TiSiC2 (space group P3m1) was studied in DFT (r2SCAN), where its cell volume per atom equals 11.7 Å³ per atom.
YLuAl2O6 (space group P-3m1) (at p = 5 GPa) was studied in PET-OMat-S+D3(BJ) (machine-learned potential), where its cell volume per atom equals 11.2 Å³ per atom.
AlB7P8 (space group Imm2) was studied in PET-MAD-S 1.6+D3(BJ) (machine-learned potential) (remark: doubtful: it relaxed to a cell whose proportions differ from the given one's by over 8%), where its cell volume per atom equals 17.7 Å³ per atom.
Within DFT (r2SCAN), YLu2ScO6 (space group R3) (ε_biax = +0.5% in the (11-20) plane) is found to have a cell volume per atom of 14.4 Å³ per atom.
Within DFT (PBE), Ta6PtAl (space group Pm-3) is found to have a cell volume per atom of 17.5 Å³ per atom.
L12 LuAl3 (space group Pm-3m) (+2% biaxial strain in the (001) plane) was studied in DFT (r2SCAN), where its cell volume per atom equals 18.7 Å³ per atom.
Sr2MnPtO6 (space group P4/mmm) was studied in PET-OMat-S (machine-learned potential), where its cell volume per atom equals 12.6 Å³ per atom.
ordered Cd0.5Zn0.5Se (space group R3m) was studied in DFT (PBEsol), where its cell volume per atom equals 25.2 Å³ per atom.
Within DFT (PBEsol), TiVO4 (space group Pmn21) is found to have a cell volume per atom of 10.0 Å³ per atom.
thortveitite-type calcium pyroarsenate (space group C2/m) was studied in DFT (PBEsol), where its cell volume per atom equals 14.3 Å³ per atom.
Within PBE+D3(BJ), PbCdTe2 (space group P-6m2) is found to have a cell volume per atom of 38.7 Å³ per atom.
Ag6GaSn (space group Pmm2) (ε_biax = -1.5% in the (001) plane) was studied in DFT (PBEsol), where its cell volume per atom equals 17.1 Å³ per atom.
ordered CdIn1.5Ga0.5O4 (space group R-3m) (ε_biax = -1.6% in the (0001) plane) was studied in MACE-MPA-0 (machine-learned potential), where its cell volume per atom equals 13.5 Å³ per atom.
Within PET-MAD-S 1.6 (machine-learned potential), Pt2Ga3Sn (space group R3m) is found to have a cell volume per atom of 18.7 Å³ per atom.
Within DFT (PBE), NbBGe2 (space group R3m) is found to have a cell volume per atom of 15.6 Å³ per atom.
Within PET-OMat-S (machine-learned potential), Pt5Rh3 (space group I4/mmm) (ε_biax = -0.5% in the (001) plane) is found to have a cell volume per atom of 15.0 Å³ per atom.
Within DFT (PBEsol), Zr5C2N3 (space group R-3m) (-1.5% biaxial strain in the (0001) plane) is found to have a cell volume per atom of 12.0 Å³ per atom.
Within MACE-MPA-0 (machine-learned potential), zinc pyroarsenate (space group C2/m) (ε_biax = +1.2% in the (010) plane) is found to have a cell volume per atom of 12.7 Å³ per atom. In the lab, unstrained Zn2As2O7 (C2/c) shows a volume of 12.13 Å³/atom (240 K, diffraction).
Within MACE-MPA-0 (machine-learned potential), holmium oxysulfide (space group P-3m1) is found to have a cell volume per atom of 16.4 Å³ per atom.
KNbO3 (space group Pm-3m) was studied in r2SCAN+rVV10, where its cell volume per atom equals 12.7 Å³ per atom. Measurements on KNbO3 (P4mm) find a volume of 12.98 Å³/atom (diffraction).
ordered Ga0.5Al0.5Sb (space group P-4m2) (at p = 4 GPa) was studied in DFT (PBE), where its cell volume per atom equals 27.9 Å³ per atom.
titanium arsenide (space group P63/mmc) (ε_biax = +2% in the (0001) plane) was studied in DFT (r2SCAN), where its cell volume per atom equals 17.7 Å³ per atom.
Within MACE-MPA-0 (machine-learned potential), ordered InP0.75As0.25 (space group Cm) (ε_biax = +1.5% in the (001) plane) is found to have a cell volume per atom of 27.8 Å³ per atom.
FeSi-type osmium monosilicide (space group P213) was studied in MACE-MPA-0 (machine-learned potential), where its cell volume per atom equals 13.5 Å³ per atom. Experiment gives OsSi (P213) a volume of 13.22 Å³/atom (diffraction).
Au3CuSn4 (space group C2/m) (+1% biaxial strain in the (001) plane) was studied in SevenNet-0 (machine-learned potential), where its cell volume per atom equals 22.8 Å³ per atom.
Cd2SeTe (space group P3m1) was studied in AM05, where its cell volume per atom equals 31.6 Å³ per atom.
TiTaSiGe (space group Pmm2) (+1.6% biaxial strain in the (010) plane) was studied in PET-OMAD-S (machine-learned potential), where its cell volume per atom equals 15.8 Å³ per atom.
Within SevenNet-0 (machine-learned potential), CdZn3S4 (space group P-43m) is found to have a cell volume per atom of 21.6 Å³ per atom.
Ti2Au3In3 (space group Amm2) (at p = 4.5 GPa) was studied in MACE-MPA-0 (machine-learned potential), where its cell volume per atom equals 18.1 Å³ per atom.
ordered Ge0.9Si0.1 (space group I-4m2) was studied in DFT (r2SCAN), where its cell volume per atom equals 22.5 Å³ per atom.
Cd3Hg3SSe5 (space group P3m1) was studied in DFT (PBEsol), where its cell volume per atom equals 28.1 Å³ per atom.
AuCuV2Se4 (space group P-6m2) (at p = 15 GPa) was studied in DFT (PBE), where its cell volume per atom equals 16.5 Å³ per atom.